First-principles data

| Crystal | Space group | Case | Theory | Remark | Result | lab value |
|---|---|---|---|---|---|---|
| YAu₂ | I4/mmm | - | revTPSS | - | a 3.683 Å; c-axis lattice parameter 9.001 Å | a = 3.691, c = 8.959 Å (MoSi2 type) |
| pretulite (ScPO₄) | - | - | PBEsol | the highest of several in any direction | zone-centre longitudinal optic mode frequency 1176 1/cm | - |
| chalcocyanite (CuSO₄) | - | - | revPBE | it relaxed far from the starting structure | volume 13.3 A^3/atom | volume = 11.36 Å³/atom (diffraction) |
| Ti₂AlC MAX phase | - | - | PBEsol | - | bulk modulus 146 GPa | bulk modulus = 144 GPa (polycrystal, ultrasonic speeds of sound) |
| EuOs4Sb12 | Im-3 | - | r2SCANh | in its own antiferromagnetic order | net spin moment 0.00 μB/atom | saturation moment per atom = 0.3529 μB (1.8 K, magnetisation) |
| Ca12Al14O33 | I-4 | - | r²SCAN | - | ΔH_f -3.30 eV/atom | Ca12Al14O33 (I-43d): formation enthalpy = -19414 kJ/mol (298 K) |
| perovskite SmScO₃ | - | - | revPBE+D3 | - | ΔH_f -3.52 eV/atom | - |
| CsErZnTe₃ | Cmcm | on the r2SCAN+rVV10 structure | an optimally tuned hybrid | 4f levels left out | calculated direct band gap 2.68 eV | band gap = 2.12 eV (approximate value) |
| stannite-type Cu₂CdSnSe₄ | - | - | optB86b-vdW | - | volume 24.8 A^3/atom | volume = 24.26 Å³/atom (diffraction) |
| cubic CdSe | F4̄3m | - | rVV10 | - | a 6.214 Å | a = 6.05 Å (cubic, 300 K) |
| SmBiW₂O₉ | Pnma | on the r2SCAN structure | G₀W₀@r2SCAN | 4f levels left out | calculated E_gap 4.77 eV | - |
| LiBaF3 | Pm-3m | - | r2SCAN0 | - | high-frequency dielectric constant ε_∞ 2.39 | - |
| CsHoZnTe₃ | Cmcm | - | revPBE+D3 | - | volume 34.5 A^3/atom | volume = 35.31 Å³/atom (153 K, diffraction) |
| C15 CaAl₂ | Fd3̄m | - | HSE06 | - | isotropic shear modulus 43.0 GPa; isotropic modulus of elasticity E 103 GPa; ν (polycrystalline) 0.203; elastic stiffness constant C11 118 GPa; elastic stiffness constant C12 28.4 GPa; elastic stiffness constant C13 28.4 GPa | Young's modulus = 85.5 GPa (nanoindentation), C11 = 97 GPa |
| V₆O₁₃ | C2/m | - | revPBE+D3 | - | ΔH_f -2.16 eV/atom | formation enthalpy = -1062 kcal/mol (298 K) |
| O'3-NaNiO₂ | - | - | r2SCAN+D4 | - | net spin moment 0.25 μB/atom | - |
| CsSc(SeO₃)₂ | Pnma | - | optB86b-vdW | - | ΔH_f -1.87 eV/atom | - |
| Cs₂W₃O₉(TeO₃) | P6₃ | - | PBE0 | - | isotropic shear modulus 25.7 GPa; isotropic modulus of elasticity E 66.0 GPa; ν (polycrystalline) 0.285; elastic stiffness constant C11 150 GPa; elastic stiffness constant C12 64.6 GPa; elastic stiffness constant C13 25.0 GPa | - |
| tetragonal WSi₂ | - | - | revPBE | - | elastic stiffness constant C33 522 GPa; elastic stiffness constant C44 196 GPa; elastic stiffness constant C66 196 GPa | C33 = 552.3 GPa, C44 = 211.6 GPa, C66 = 217.5 GPa |
| Cs3As | P63cm | - | PBE0 | - | a 10.941 Å; c-axis lattice parameter 11.283 Å | a = 10.783, c = 11.147 Å (single crystal, 293 K, single-crystal X-ray diffraction) |
| MnSO₄ | Cmcm | - | r2SCAN+rVV10 | - | a 5.287 Å; unit-cell edge length b 7.990 Å; c-axis lattice parameter 6.705 Å | a = 5.267, b = 8.046, c = 6.848 Å (diffraction, on the paper's own axes) |
| Ti₂GeC MAX phase | - | - | r2SCAN0 | - | volume 13.0 A^3/atom | - |
| FeSb₂O₄ | P4₂/mbc | - | r2SCAN+U | - | ΔH_f -1.51 eV/atom | - |
| trirutile CoTa₂O₆ | - | - | PBE0 | - | a 4.747 Å; c-axis lattice parameter 9.147 Å | a = 4.737, c = 9.176 Å (trirutile, 300 K, powder XRD Rietveld refinement) |
| layered perovskite Sr2RuO4 | I4/mmm | - | AM05 | - | elastic stiffness constant C33 246 GPa; elastic stiffness constant C44 64.1 GPa; elastic stiffness constant C66 58.8 GPa | C33 = 257.2 GPa (tetragonal layered perovskite, single crystal, 4 K, resonant ultrasound spectroscopy), C44 = 65.7 GPa (300 K, resonant ultrasound spectroscopy), C66 = 61.2 GPa (300 K, resonant ultrasound spectroscopy) |
| hexagonal perovskite Ba₅Ta₄O₁₅ | - | - | BEEF-vdW | - | calculated E_gap 3.24 eV | band gap = 3.98 eV (powder, UV-vis diffuse reflectance) |
| scheelite SrWO4 | I41/a | - | HSEsol | - | static dielectric constant ε_0 8.8 | static permittivity = 8.1 (scheelite, ceramic, at microwave frequency) |
| orthorhombic LaGaO₃ | - | on the r2SCAN structure | B3LYP | - | calculated E_gap 5.70 eV | band gap = 4.4 eV |
| β-K₃AlF₆ | - | - | r²SCAN | - | calculated E_gap 7.64 eV | - |
| α-MnAs | P63/mmc | - | rev-vdW-DF2 | - | a 3.616 Å; c-axis lattice parameter 5.472 Å | a = 3.72, c = 5.71 Å (NiAs type (B8)) |
| L12-ordered CoPt₃ | - | - | vdW-DF3-opt2 | - | a 3.859 Å | a = 3.831 Å (ordered Cu3Au type) |
| alpha-AgGaO2 | R-3m | - | PBE0 | - | volume 12.0 A^3/atom | AgGaO2 (Pna21): volume = 13.59 Å³/atom (293 K, diffraction) |